{"compound": "GaB3N3As", "space_group": "R3m", "method": "DFT (PBEsol)", "lowest ω_opt(Γ) (< 0 if imaginary) [cm-1]": 91.75}
{"compound": "rhombohedral NiSrSi2", "space_group": "R-3m, No. 166", "method": "optB86b-vdW", "N(E) within ~0.2 eV of E_F [states/eV per atom]": 0.319, "average Fermi velocity [10⁵ m/s]": 6.396}
{"compound": "Ga2CdO4 spinel", "method": "DSH", "calculated min. direct gap [eV]": 4.608, "measured": "band gap 3.5 eV (powder, diffuse reflectance)"}
{"compound": "cubic ZnNi4Yb", "space_group": "F-43m, No. 216", "method": "HSEsol", "highest spin moment of any atom [μ_B]": 0.481}
{"compound": "monoclinic BiLaCs2S4", "space_group": "P2/m, No. 10", "method": "vdW-DF-cx", "formation energy from the elements [eV atom⁻¹]": -1.6}
{"compound": "tetragonal Hg2Mg2Ca", "space_group": "I4/mmm, No. 139", "method": "DFT (PBEsol)", "remark": "without LO-TO splitting", "maximum zone-center phonon frequency (no LO-TO splitting) [cm-1]": 268}
{"compound": "trigonal PbAlO3", "space_group": "P-31m, No. 162", "system": "+0.5% uniaxial strain along [11-20]", "method": "PET-OMat-S (machine-learned potential)", "E(ε) − E(0) [meV per atom]": 0.185, "longitudinal stress in uniaxial tension (+) or compression (−) [GPa]": 0.777}
{"compound": "trigonal MoAl2Ba3O9", "space_group": "P-3m1, No. 164", "method": "PET-MAD-S 1.6+D3(BJ) (machine-learned potential)", "elastic modulus C44 [GPa]": 61.89, "highest Γ-point phonon frequency of the simulation cell [cm-1]": 746.7, "Voigt-Reuss-Hill Poisson ratio ν_VRH": 0.291, "polycrystalline longitudinal sound velocity [km s⁻¹]": 6.242, "transverse wave speed c_T in a polycrystalline solid [km s⁻¹]": 3.388, "elastic-constant Debye temperature T_D [K]": 488.5}
{"compound": "trigonal PbRbSbCl6", "space_group": "P312, No. 149", "system": "at 1.5 GPa", "method": "mBJ", "calculated min. direct gap [eV]": 3.834}
{"compound": "In3Al3P2Sb4", "space_group": "P3m1", "system": "at 3 GPa", "method": "PET-OMAD-S (machine-learned potential)", "mean atomic volume [Å^3/atom]": 27}
{"compound": "monoclinic Au4PdSc", "space_group": "C2/m, No. 12", "method": "DFT (PBEsol)", "incompressibility [GPa]": 164}
{"compound": "rhombohedral Ir2Ti6Ta3Hf", "space_group": "R3m, No. 160", "method": "vdW-DF3-opt2", "formation energy from the elements [eV atom⁻¹]": -0.4}
{"compound": "monoclinic RuNb2", "space_group": "C2/m, No. 12", "method": "r2SCAN meta-GGA", "mean atomic volume [Å^3/atom]": 17}
{"compound": "monoclinic SnGeS4", "space_group": "P21, No. 4", "method": "DFT (PBEsol)", "static relative permittivity": 16}
{"compound": "cubic Mo2PbBaO6", "space_group": "Fm-3m, No. 225", "method": "PBEsol+DMFT", "max. long-lived d moment (PM state) [μ_B]": 0.555, "max. instantaneous d moment [μ_B]": 1.792, "mass enhancement m*/m": 1.563}
{"compound": "ZrSnPt3Se10", "space_group": "P3m1", "system": "at 1.5 GPa", "method": "HISS", "N(E) within ~0.4 eV of E_F [states/eV per atom]": 0.066}